DFT results

MgZn2O3 [I-4m2] (-2.25% biaxial strain in (110), no Poisson relaxation) was studied in HSE06 hybrid DFT, where its computed smallest direct gap equals 3.287 eV. Experimentally, MgZn2O3 (alloy, P63mc) has a band gap of 3.99 eV (film, optical transmission).

Within r2SCAN+SOC, Sn3Si2 [R-3m] is found to have a volume of 28.7 Å³/atom.